Relaxed structures from a DFT study of Ni on Zr's site in ZrO2 (Pca21)

They can include metastable forms and reference structures, such as a clean host or a free molecule. Learned potentials proposed many of the starting structures, and made any amorphous part.

A periodic cell (NiO64Zr31, charge -2, net moment 2 μB), relaxed in DD-RSH-CAM with forces of up to 0.10 eV/Å left:
96
Lattice="10.5722 0 0 5.2861 -10.1442 0 5.2861 0 -10.1948" pbc="T T T"
Zr 16 -8.954 -10.191
Zr 13.351 -6.281 -10.181
Zr 18.705 -6.31 -10.173
Zr 10.723 -3.868 -10.182
Zr 16.031 -3.894 -10.172
Zr 13.386 -1.176 -10.186
Ni 10.839 -8.795 -9.956
O 14.656 -9.988 -8.928
O 19.923 -9.958 -8.946
O 12.038 -5.215 -8.903
O 17.317 -5.232 -8.899
O 9.392 -4.897 -8.903
O 14.681 -4.91 -8.897
O 6.741 -0.151 -8.894
O 12.003 -0.166 -8.937
O 16.59 -7.928 -8.405
O 8.645 -7.26 -8.354
O 13.955 -7.297 -8.408
O 6.016 -2.833 -8.408
O 11.308 -2.845 -8.408
O 8.654 -2.221 -8.397
O 13.951 -2.218 -8.396
O 11.327 -7.88 -8.221
Zr 18.362 -8.97 -7.681
Zr 10.396 -1.189 -7.657
Zr 5.122 -1.134 -7.691
Zr 13.035 -8.946 -7.631
Zr 15.704 -6.266 -7.633
Zr 10.403 -6.244 -7.601
Zr 7.758 -3.872 -7.633
Zr 13.062 -3.875 -7.625
O 9.127 -9.975 -6.377
O 14.41 -9.994 -6.384
O 6.448 -5.222 -6.356
O 14.391 -4.916 -6.351
O 6.469 -0.157 -6.36
O 11.771 -0.161 -6.404
O 11.749 -5.213 -6.346
O 9.09 -4.908 -6.342
O 7.215 -7.925 -5.87
O 15.139 -7.296 -5.863
O 7.203 -2.849 -5.853
O 4.565 -2.218 -5.861
O 9.857 -2.225 -5.874
O 12.524 -7.945 -5.783
O 9.86 -7.271 -5.798
O 12.493 -2.846 -5.849
Zr 16.04 -8.967 -5.112
Zr 10.746 -8.947 -5.08
Zr 8.087 -6.279 -5.061
Zr 13.398 -6.266 -5.057
Zr 5.445 -3.874 -5.069
Zr 10.737 -3.865 -5.055
Zr 8.106 -1.195 -5.09
Zr 13.398 -1.187 -5.095
O 14.699 -9.993 -3.853
O 12.04 -0.134 -3.865
O 9.406 -10.008 -3.828
O 6.788 -5.201 -3.815
O 12.054 -5.228 -3.805
O 9.421 -4.933 -3.804
O 14.703 -4.942 -3.793
O 6.762 -0.167 -3.813
O 8.671 -2.263 -3.363
O 6.013 -7.918 -3.337
O 11.286 -7.938 -3.288
O 8.649 -7.303 -3.286
O 13.94 -7.302 -3.29
O 6.013 -2.842 -3.304
O 11.303 -2.85 -3.291
O 3.369 -2.234 -3.317
Zr 7.71 -8.963 -2.493
Zr 13.059 -8.973 -2.527
Zr 10.405 -6.282 -2.526
Zr 7.776 -3.874 -2.532
Zr 13.055 -3.882 -2.516
Zr 5.117 -1.19 -2.534
Zr 10.416 -1.159 -2.494
Zr 5.112 -6.332 -2.449
O 8.989 -0.003 -1.389
O 9.119 -9.96 -1.267
O 6.453 -5.211 -1.258
O 11.748 -5.246 -1.265
O 3.819 -4.907 -1.252
O 9.093 -4.931 -1.261
O 1.277 -0.277 -1.331
O 6.417 -0.147 -1.273
O 7.192 -7.897 -0.775
O 7.185 -2.837 -0.768
O 9.845 -2.26 -0.753
O 4.538 -2.216 -0.765
O 12.479 -7.948 -0.745
O 4.527 -7.285 -0.731
O 9.843 -7.282 -0.743
O 1.927 -2.894 -0.728
Zr 2.752 -1.157 -0.011

A periodic cell (NiO64Zr31, charge -3, net moment 1 μB), relaxed in DD-RSH-CAM with forces of up to 0.11 eV/Å left:
96
Lattice="10.5722 0 0 5.2861 -10.1442 0 5.2861 0 -10.1948" pbc="T T T"
Zr 15.985 -8.958 -10.191
Zr 13.357 -6.26 -10.184
Zr 10.713 -3.868 -10.188
Zr 16.03 -3.898 -10.159
Zr 13.387 -1.175 -10.174
Ni 10.738 -8.086 -9.826
O 14.65 -10 -8.919
O 19.841 -10.011 -8.891
O 17.312 -5.26 -8.907
O 12.053 -5.206 -8.897
O 9.353 -4.873 -8.925
O 14.686 -4.944 -8.914
O 11.97 -0.193 -8.935
O 6.791 -0.28 -8.805
O 16.573 -7.955 -8.398
O 8.645 -7.301 -8.409
O 13.919 -7.319 -8.418
O 6.009 -2.877 -8.386
O 11.313 -2.854 -8.406
O 8.68 -2.252 -8.39
O 13.972 -2.269 -8.419
O 11.301 -8.042 -7.973
Zr 18.36 -9.004 -7.69
Zr 10.394 -1.208 -7.66
Zr 5.141 -1.114 -7.702
Zr 13.046 -9.008 -7.615
Zr 10.406 -6.263 -7.642
Zr 15.706 -6.286 -7.645
Zr 7.765 -3.891 -7.645
Zr 13.072 -3.875 -7.622
O 9.147 -9.967 -6.357
O 14.431 -10.018 -6.362
O 6.457 -5.239 -6.367
O 9.102 -4.931 -6.365
O 14.409 -4.918 -6.379
O 11.789 -0.181 -6.401
O 11.768 -5.233 -6.348
O 6.491 -0.21 -6.299
O 7.224 -7.93 -5.883
O 15.146 -7.301 -5.886
O 4.568 -2.223 -5.872
O 9.866 -2.24 -5.864
O 9.857 -7.271 -5.774
O 7.226 -2.869 -5.843
O 12.504 -2.853 -5.838
O 12.561 -7.984 -5.726
Zr 16.053 -8.968 -5.118
Zr 10.771 -8.944 -5.085
Zr 8.101 -6.297 -5.073
Zr 13.385 -6.266 -5.094
Zr 5.462 -3.866 -5.103
Zr 10.741 -3.882 -5.064
Zr 8.109 -1.199 -5.061
Zr 13.417 -1.18 -5.088
O 12.064 -0.11 -3.876
O 9.431 -10.01 -3.818
O 14.731 -9.992 -3.841
O 6.781 -5.198 -3.828
O 12.052 -5.222 -3.808
O 9.417 -4.934 -3.813
O 14.692 -4.911 -3.834
O 6.799 -0.15 -3.773
O 6.026 -7.893 -3.373
O 13.933 -7.287 -3.375
O 11.288 -7.93 -3.27
O 8.646 -7.3 -3.275
O 6.011 -2.829 -3.321
O 11.304 -2.847 -3.291
O 8.675 -2.271 -3.347
O 3.37 -2.22 -3.306
Zr 5.098 -6.285 -2.551
Zr 7.693 -8.957 -2.468
Zr 13.089 -8.927 -2.495
Zr 10.399 -6.283 -2.53
Zr 7.764 -3.869 -2.537
Zr 13.046 -3.864 -2.522
Zr 5.142 -1.172 -2.526
Zr 10.426 -1.154 -2.467
O 1.343 -0.334 -1.364
O 8.965 -0.038 -1.4
O 9.129 -9.928 -1.254
O 11.754 -5.252 -1.267
O 6.429 -5.215 -1.27
O 3.827 -4.877 -1.274
O 9.089 -4.913 -1.273
O 6.414 -0.136 -1.257
O 4.358 -7.343 -1.001
O 7.154 -7.853 -0.773
O 7.179 -2.841 -0.777
O 4.544 -2.202 -0.761
O 12.437 -7.928 -0.733
O 9.828 -7.272 -0.744
O 1.934 -2.914 -0.707
O 9.859 -2.262 -0.741
Zr 13.415 -6.275 -0.004
Zr 2.743 -1.147 -0.001

A periodic cell (NiO64Zr31, charge -4), relaxed in DD-RSH-CAM with forces of up to 0.13 eV/Å left:
96
Lattice="10.5722 0 0 5.2861 -10.1442 0 5.2861 0 -10.1948" pbc="T T T"
Zr 18.694 -6.293 -10.18
Zr 16.003 -3.902 -10.157
Zr 10.686 -3.829 -10.172
Zr 13.388 -1.155 -10.172
Zr 13.329 -6.339 -10.092
Ni 11.324 -8.054 -9.914
O 14.623 -10 -8.958
O 11.939 -0.183 -8.969
O 19.793 -10.045 -8.868
O 17.301 -5.254 -8.9
O 12.014 -5.181 -8.859
O 9.368 -4.896 -8.912
O 14.666 -4.922 -8.889
O 6.729 -0.375 -8.801
O 16.556 -7.954 -8.405
O 8.616 -7.245 -8.36
O 5.978 -2.911 -8.366
O 11.304 -2.839 -8.389
O 8.673 -2.265 -8.416
O 13.954 -2.282 -8.413
O 13.936 -7.235 -8.281
O 11.185 -8.017 -7.989
Zr 12.974 -8.983 -7.681
Zr 18.365 -8.993 -7.717
Zr 10.371 -1.193 -7.682
Zr 5.115 -1.131 -7.694
Zr 15.7 -6.276 -7.627
Zr 10.389 -6.235 -7.594
Zr 7.741 -3.873 -7.643
Zr 13.064 -3.888 -7.612
O 9.14 -9.959 -6.357
O 14.426 -10.012 -6.408
O 9.092 -4.909 -6.356
O 11.797 -0.192 -6.449
O 6.455 -5.236 -6.339
O 11.749 -5.225 -6.319
O 14.402 -4.908 -6.33
O 6.471 -0.176 -6.315
O 7.227 -7.939 -5.912
O 15.151 -7.288 -5.851
O 7.214 -2.855 -5.852
O 4.565 -2.232 -5.852
O 9.861 -2.228 -5.868
O 9.861 -7.238 -5.786
O 12.497 -2.857 -5.829
O 12.537 -7.949 -5.705
Zr 16.034 -8.988 -5.18
Zr 10.759 -8.922 -5.098
Zr 8.089 -6.293 -5.082
Zr 5.453 -3.888 -5.059
Zr 8.101 -1.185 -5.094
Zr 13.414 -1.196 -5.118
Zr 13.426 -6.28 -5.03
Zr 10.739 -3.864 -5.045
O 14.702 -9.993 -3.873
O 12.028 -0.158 -3.927
O 9.411 -10.018 -3.841
O 6.826 -5.199 -3.795
O 12.075 -5.22 -3.786
O 14.753 -4.958 -3.78
O 9.435 -4.934 -3.806
O 6.765 -0.159 -3.805
O 6.005 -7.921 -3.492
O 8.707 -7.335 -3.386
O 8.66 -2.26 -3.36
O 11.286 -7.931 -3.258
O 13.96 -7.297 -3.253
O 6.007 -2.822 -3.316
O 11.291 -2.849 -3.277
O 3.359 -2.235 -3.316
Zr 7.718 -8.976 -2.613
Zr 13.056 -8.963 -2.528
Zr 10.38 -6.276 -2.515
Zr 7.769 -3.861 -2.494
Zr 13.055 -3.879 -2.496
Zr 5.119 -1.181 -2.543
Zr 10.407 -1.149 -2.487
Zr 5.207 -6.38 -2.424
O 1.325 -0.269 -1.395
O 8.961 -0.024 -1.418
O 9.108 -9.902 -1.293
O 7.114 -7.605 -1.263
O 11.73 -5.248 -1.255
O 6.39 -5.093 -1.256
O 9.08 -4.92 -1.268
O 6.399 -0.132 -1.289
O 3.789 -4.868 -1.236
O 7.165 -2.795 -0.761
O 9.847 -2.256 -0.751
O 4.515 -2.179 -0.778
O 12.473 -7.949 -0.734
O 9.818 -7.282 -0.72
O 4.513 -7.23 -0.743
O 1.903 -2.886 -0.713
Zr 10.69 -8.967 -0.015
Zr 2.711 -1.106 -0.03
